formula  space group  system  method  remark  result  experiment
RbKHgTe  F-43m  -  DFT (r2SCAN)  -  lowest Γ-point phonon frequency excluding acoustic modes (imaginary reported as negative) 37.63 1/cm  -
hexalithium uranate (Li6UO6)  R-3m  +2% uniaxial strain along [1-100]  DD-RSH-CAM  -  calculated band gap 6.55 eV  -
C4H5N3O2  P1  -  r2SCAN+D3(BJ)  -  maximum distance from H to its first-shell neighbors 1.088 Å  -
HfTaMn2  I41/amd  -  DFT (r2SCAN)  doubtful: it includes the strain energy of another functional's geometry  ΔE_f -0.05 eV atom⁻¹  -
CAsF5N2OTe2  P21/c  -  rVV10  -  ΔE_f -1.00 eV atom⁻¹  -
K2PbMnV2O8  P-3m1  -  LAK  -  maximum site-projected spin moment 4.509 μ_B  -
Zr2PdNi3In2  P-4m2  -  BLYP  -  calculated band gap 0.00 eV  -
ScMnFe2C  P4/mmm  -  DFT (PBEsol)  doubtful  DOS within ~0.2 eV of E_F 1.068 states/eV per atom; shear modulus (VRH average) 105.2 GPa; Hill-averaged Young's modulus 267.1 GPa; second-order elastic constant C11 408.9 GPa; second-order elastic constant C12 137.6 GPa; second-order elastic constant C13 73.47 GPa  -
Ga4SSe3Te2  R3m  -  TASK  -  DOS within ~0.2 eV of E_F 0.210 states/eV per atom  -
MoAgCl6  R-3  +2% uniaxial strain along [1-100], other dimensions held  hybrid DFT (HSE06)  -  maximum site-projected spin moment 0.783 μ_B  -
InSb  P42/mnm  -  PET-MAD-S 1.6+D3(BJ) (machine-learned potential)  -  volume 36.3 Å³ per atom  InSb (F-43m): volume = 34.12 Å³/atom (diffraction)
TbPtP  F-43m  -  LDA (VWN)  -  magnetic moment 2.00 μB per atom  -
La6O6SeS2  P-31m  -  MACE-MPA-0 (machine-learned potential)  -  volume 20.2 Å³ per atom  -
Cs2CdZnF6  P4/mmm  P4/mmm order with 33% unlike pairs  DFT (PBEsol)  -  volume 16.4 Å³ per atom  -
CH5NO2  Pc  at 4 GPa  r2SCAN+D4  -  volume 7.2 Å³ per atom  -
In3AsSb2  P-3m1  P-3m1 order with 33% unlike pairs  DFT (PBEsol)  -  calculated band gap 0.00 eV  -
GaInO3  Cmcm  -  SevenNet-0 (machine-learned potential)  -  ΔE_f -1.60 eV atom⁻¹  -
Mn4NiC2As  P-6m2  -  hybrid DFT (HSE06)  doubtful  shear modulus (VRH average) 49.74 GPa; Hill-averaged Young's modulus 130.3 GPa; second-order elastic constant C11 206.6 GPa; second-order elastic constant C12 79.72 GPa; second-order elastic constant C13 71.69 GPa; second-order elastic constant C33 171.0 GPa  -
Sr5BiPO2  Cm  -  DFT (PBEsol)  doubtful: two programs disagree under PBEsol  ΔE_f -1.74 eV atom⁻¹  -
ZrTiSe2Te2  P3m1  at 1.5 GPa  r2SCAN+D3(BJ)  -  DOS within ~0.2 eV of E_F 0.274 states/eV per atom  -
Ni3Ge4  C2/m  -  DFT (r2SCAN)  -  ΔE_f -0.20 eV atom⁻¹  -
CaK2Se2  P-3m1  -  hybrid DFT (HSE06)  -  volume 31.9 Å³ per atom  -
Sn3S5Te  P3m1  -  r2SCAN+D3(BJ)  -  ΔE_f -0.46 eV atom⁻¹  -
cinnabar-type mercury selenide  P3221  at 0.5 GPa  PET-MAD-S 1.6+D3(BJ) (machine-learned potential)  -  volume 26.2 Å³ per atom  HgSe (F-43m) at ambient pressure: volume = 27.98 Å³/atom (diffraction)